Computed values

tetragonal HgNa2O2 in I4/mmm, -1.5% biaxial strain in the (001) plane / DFT-PBEsol / shear modulus (Hill average) 24.95 GPa / Young's modulus (Hill average) 64.69 GPa / elastic constant C11 86.15 GPa / elastic constant C12 25.44 GPa / elastic constant C13 25.50 GPa
trigonal ordered Sn0.25Si0.75 in P3m1, -0.8% biaxial strain in the (0001) plane / DFT-PBEsol / shear modulus (Hill average) 40.75 GPa / Young's modulus (Hill average) 104.1 GPa / elastic constant C11 132.9 GPa / elastic constant C12 58.90 GPa / elastic constant C13 36.14 GPa / elastic constant C33 171.9 GPa
MgAl2O4 spinel in Fd-3m / rigid-ion Morse (force field) / shear modulus (Hill average) 80.00 GPa / Young's modulus (Hill average) 213.0 GPa / elastic constant C11 268.1 GPa / elastic constant C12 181.7 GPa / elastic constant C44 120.8 GPa / Poisson's ratio (Hill average) 0.331; vs experiment: shear modulus 107.8 GPa (293 K, resonant sphere technique), Young's modulus 238 GPa (spinel, ceramic, 298 K), C11 282 GPa (spinel, single crystal, 298 K, adiabatic), C12 155.4 GPa (spinel, single crystal, MHz ultrasonics), C44 156.22 GPa (spinel, single crystal, 298 K, adiabatic, synthetic crystal, Brillouin scattering), Poisson's ratio 0.26 (spinel, polycrystal, 293 K)
cubic CaGe4Mg7 in P-43m / PET-OMAD-S (machine-learned potential) / shear modulus (Hill average) 32.26 GPa / Young's modulus (Hill average) 78.56 GPa / highest zone-centre vibration of the computed cell 294.7 cm⁻¹ / energy of mixing from Mg2Ge and Ca2Ge in the Fm-3m structure 10.29 meV/atom / Poisson's ratio (Hill average) 0.217 / longitudinal speed of sound in a polycrystal 5.379 km/s
NaYSe2 in R-3m / DFT-PBEsol / shear modulus (Hill average) 26.47 GPa / Young's modulus (Hill average) 65.43 GPa / elastic constant C11 91.62 GPa / elastic constant C12 24.21 GPa / elastic constant C13 22.59 GPa
tetragonal AlB3N4 in P-4m2, -2.25% biaxial strain in the (100) plane / DFT-PBEsol / shear modulus (Hill average) 257.9 GPa / Young's modulus (Hill average) 627.4 GPa / energy relative to the unstrained cell 19.21 meV/atom / mean in-plane stress, positive in tension -20.37 GPa / Poisson's ratio (Hill average) 0.216
gamma-molybdenum monocarbide in P-6m2, at 2.5 GPa / PET-OMAD-S (machine-learned potential) / shear modulus (Hill average) 216.8 GPa / Young's modulus (Hill average) 534.7 GPa / elastic constant C11 575.0 GPa / elastic constant C12 175.6 GPa / elastic constant C13 189.0 GPa / elastic constant C33 780.0 GPa
rhombohedral ordered Hg0.5Zn0.5Se0.5Te0.5 in R3m / DFT-PBEsol / shear modulus (Hill average) 16.97 GPa / Young's modulus (Hill average) 45.58 GPa / elastic constant C11 70.80 GPa / elastic constant C12 34.46 GPa / elastic constant C13 34.69 GPa / elastic constant C33 88.84 GPa
cubic Ag3Br4Cu in Pm-3m / GFN1-xTB (tight binding) / shear modulus (Hill average) 11.42 GPa / Young's modulus (Hill average) 32.16 GPa / highest zone-centre vibration of the computed cell 142.1 cm⁻¹ / Poisson's ratio (Hill average) 0.408 / longitudinal speed of sound in a polycrystal 3.462 km/s / transverse speed of sound in a polycrystal 1.365 km/s
tetragonal Al2AsInP2 in I-4m2 / GFN1-xTB (tight binding) / shear modulus (Hill average) 27.43 GPa / Young's modulus (Hill average) 72.60 GPa / elastic constant C11 111.7 GPa / elastic constant C12 42.25 GPa / elastic constant C13 57.63 GPa / elastic constant C33 80.75 GPa
GaAlN2 in R-3m, +1% biaxial strain in the (11-20) plane / DFT-PBEsol / shear modulus (Hill average) 167.2 GPa / Young's modulus (Hill average) 404.2 GPa / energy relative to the unstrained cell 3.067 meV/atom / mean in-plane stress, positive in tension 5.927 GPa / Poisson's ratio (Hill average) 0.209
hexagonal AuInO2 in P63/mmc / PET-OMAD-S (machine-learned potential) / shear modulus (Hill average) 38.89 GPa / Young's modulus (Hill average) 106.2 GPa / elastic constant C11 173.2 GPa / elastic constant C12 77.81 GPa / elastic constant C13 108.4 GPa / elastic constant C33 325.8 GPa
tetragonal Al3CoIrPt in P4mm / PET-OMat-S (machine-learned potential) / shear modulus (Hill average) 57.86 GPa / Young's modulus (Hill average) 157.6 GPa / elastic constant C11 264.2 GPa / elastic constant C12 130.3 GPa / elastic constant C13 181.2 GPa / elastic constant C33 199.7 GPa
TiRuGe in P4/nmm / PET-MAD-S 1.6 (machine-learned potential) / shear modulus (Hill average) 75.55 GPa / Young's modulus (Hill average) 194.2 GPa / elastic constant C11 229.8 GPa / elastic constant C12 98.49 GPa / elastic constant C13 103.8 GPa / elastic constant C33 292.9 GPa
Cu3Au-type Cu3Pt, at 1.5 GPa / DFT-PBEsol / shear modulus (Hill average) 63.88 GPa / Young's modulus (Hill average) 173.6 GPa / elastic constant C11 252.1 GPa / elastic constant C12 180.8 GPa / elastic constant C44 94.37 GPa / Poisson's ratio (Hill average) 0.359
half-Heusler ScAuSn in F-43m / DFT-PBEsol / shear modulus (Hill average) 49.84 GPa / Young's modulus (Hill average) 128.6 GPa / elastic constant C11 151.1 GPa / elastic constant C12 77.49 GPa / elastic constant C44 61.08 GPa / Poisson's ratio (Hill average) 0.290
tetragonal ordered Ta0.75Nb0.25C in P4/mmm / PET-OMat-S (machine-learned potential) / shear modulus (Hill average) 174.8 GPa / Young's modulus (Hill average) 441.2 GPa / elastic constant C11 532.0 GPa / elastic constant C12 254.2 GPa / elastic constant C13 142.1 GPa / elastic constant C33 639.1 GPa
niobium iron antimonide half-Heusler / DFT-PBEsol / shear modulus (Hill average) 87.32 GPa / Young's modulus (Hill average) 226.2 GPa / elastic constant C11 342.0 GPa / elastic constant C12 105.3 GPa / elastic constant C44 71.13 GPa
cubic ordered Rb0.75K0.25Br in Pm-3m / PET-OMAD-S (machine-learned potential) / shear modulus (Hill average) 7.17 GPa / Young's modulus (Hill average) 18.43 GPa / highest zone-centre vibration of the computed cell 93.65 cm⁻¹ / energy of mixing from KBr and RbBr in the Fm-3m structure 4.927 meV/atom / Poisson's ratio (Hill average) 0.285 / longitudinal speed of sound in a polycrystal 2.698 km/s
MgZn3O4 in Pm-3m / PET-OMAD-S (machine-learned potential) / shear modulus (Hill average) 86.34 GPa / Young's modulus (Hill average) 222.2 GPa / highest zone-centre vibration of the computed cell 479.7 cm⁻¹ / energy of mixing from MgO and ZnO in the Fm-3m structure -7.561 meV/atom / Poisson's ratio (Hill average) 0.287 / longitudinal speed of sound in a polycrystal 6.862 km/s
B3 beryllium selenide / DFT-PBEsol / shear modulus (Hill average) 53.80 GPa / Young's modulus (Hill average) 131.8 GPa / elastic constant C11 131.6 GPa / elastic constant C12 54.28 GPa / elastic constant C44 67.12 GPa
D022 titanium trialuminide, at 1.5 GPa / PET-OMAD-S (machine-learned potential) / shear modulus (Hill average) 86.52 GPa / Young's modulus (Hill average) 204.6 GPa / elastic constant C11 195.6 GPa / elastic constant C12 86.12 GPa / elastic constant C13 47.74 GPa / elastic constant C33 212.5 GPa; vs experiment: TiAl3 (tI8, I4/mmm) at ambient pressure: shear modulus 93 GPa (polycrystal, average of single-crystal constants); TiAl3 (tetragonal, I4/mmm) at ambient pressure: C11 217.7 GPa (single crystal), C12 57.7 GPa (single crystal), C13 45.5 GPa (single crystal), C33 217.5 GPa (single crystal); TiAl3 (I4/mmm) at ambient pressure: Young's modulus 215 GPa
trigonal B2NP in P3m1, +3.6% shear strain between [11-20] and [1-100] / DFT-PBEsol / shear modulus (Hill average) 186.2 GPa / Young's modulus (Hill average) 435.0 GPa / energy relative to the unstrained cell 6.540 meV/atom / shear stress 6.607 GPa / Poisson's ratio (Hill average) 0.168 / longitudinal speed of sound in a polycrystal 12.11 km/s
Ca3PCl3 in Pm-3m / DFT (LDA) / shear modulus (Hill average) 31.54 GPa / Young's modulus (Hill average) 78.11 GPa / elastic constant C11 121.0 GPa / elastic constant C12 14.16 GPa / elastic constant C44 21.85 GPa